Computed values

We ran PBE on SnGe5 in I-4m2, #119 and found that its N(E) within ~0.2 eV of EF is 0.039 states/eV per atom.
When HgZn2Sn in F-43m, #216 (at 4 GPa) is calculated with PBE, the Fermi-surface average of vF is 11.98 10⁵ m/s.
When RbPb2PBr2 in P-6m2, #187 ((0001) plane strained biaxially by -2%) is calculated with PET-MAD-S 1.6 (machine-learned potential) (remark: without LO-TO splitting), the highest phonon wavenumber at q = 0 (without LO–TO splitting) is 229 cm⁻¹.
When MnSnCl6 in R3, #146 is calculated with MACE-MPA-0 (machine-learned potential) (remark: doubtful: it includes the strain energy of another functional's geometry), the formation energy is -1.13 eV per atom.
We ran PBEsol on ZrGe3O8 in C222, #21 ((100) plane strained biaxially by -3%) and found that its E_strain is 16.37 meV per atom and its average in-plane stress (σxx + σyy)/2 (tensile > 0) is -7.509 GPa.
We ran LDA on Sc2GaAlO6 in P-6m2, #187 and found that its calculated band gap is 3.35 eV.
When KLaHf2O6 in Amm2 is calculated with PBE (remark: doubtful), the formation energy is -3.31 eV per atom.
We ran PBE+D3(BJ) on TiSnS2Se2 in Pm, #6 (using the ZrSnS2Se2 cell parameters) and found that its N(E) within ~0.2 eV of EF is 0.272 states/eV per atom.
When tetragonal BiOBr in P4/nmm (-0.75% uniaxial strain along [100]) is calculated with rev-vdW-DF2, the calculated direct band gap is 2.314 eV. Experimentally, unstrained BiOBr (P4/nmm) has a smallest direct gap of 3.0 eV (293 K, optical absorption).
We ran PBEsol on TaSiC2 in Pmm2, #25 and found that its N(E) within ~0.2 eV of EF is 0.361 states/eV per atom and its Fermi-surface average of vF is 3.790 10⁵ m/s.
We ran LDA on HfTi3AlN3 in P-3m1 and found that its volume per atom is 11.4 Å^3/atom.
We ran SCAN on Ti2Ru4RhAl3 in P4mm, #99 and found that its N(E) within ~0.2 eV of EF is 0.455 states/eV per atom.
We ran PET-OMat-S (machine-learned potential) on half-Heusler HfPtGe in F-43m (remark: without LO-TO splitting) and found that its highest phonon wavenumber at q = 0 (without LO–TO splitting) is 172 cm⁻¹.
We ran PBEsol on ordered CdS0.5Te0.5 in P3m1, #156 ((0001) plane strained biaxially by +1%) and found that its E_strain is 1.377 meV per atom and its average in-plane stress (σxx + σyy)/2 (tensile > 0) is 0.758 GPa.
When ordered Ge1.5Si1.5N4 in R3, #146 is calculated with SevenNet-l3i5 (machine-learned potential), the formation energy is -0.52 eV per atom.
We ran PBEsol on ordered Mg0.2Zn0.8O in I-4m2, #119 (+3% biaxial (110) strain at constant perpendicular cell length) and found that its conduction-band effective mass is 0.17 m_0.
When WMoO6 in P4mm (at 3 GPa) is calculated with PET-MAD-S 1.6 (machine-learned potential), the min. optical phonon freq. at Γ (imag. as negative) is -175.4 cm⁻¹.
We ran optB88-vdW on zinc germanium nitride in R-3m, #166 and found that its hole conductivity effective mass (directional harmonic mean) is 0.639 m_0, its shear modulus (VRH average) is 117.9 GPa, its modulus of elasticity (Hill average) is 294.9 GPa, its elastic stiffness c11 is 400.4 GPa and its elastic stiffness c12 is 107.5 GPa.
We ran PBE on LiCu2P2 in I4/mmm, #139 (uniaxial [001] strain of -1.2%) and found that its unit-cell edge length a is 3.908 Å, its c is 9.408 Å, its calculated density is 4.530 g/cc, its average nearest-neighbour interatomic distance is 2.385 Å, its shortest center-to-vertex distance in the Cu coordination polyhedron is 2.336 Å and its d_max from Cu to its first coordination shell is 2.336 Å. As measured, unstrained LiCu2P2 (I4/mmm) has a = 3.887, c = 9.55 Å (diffraction).
We ran PBE on NbNiSi4 in F222 (at 6 GPa) and found that its N(E) within ~0.2 eV of EF is 0.682 states/eV per atom.
We ran r2SCAN on BiSbTe3 in Immm and found that its N(E) within ~0.2 eV of EF is 0.636 states/eV per atom.
We ran PBE on BaPbSn2O6 in Amm2, #38 (+1% biaxial (001) strain at constant perpendicular cell length) (remark: doubtful) and found that its hole conductivity effective mass (directional harmonic mean) is 1.454 m_0.
When ordered Hf0.5Ti0.5Ge in Amm2, #38 ((001) plane strained biaxially by +1%) is calculated with PBEsol, the volume per atom is 17.0 Å^3/atom.
When Ga4N3F3 in C2, #5 is calculated with PBE, the calculated band gap is 1.07 eV.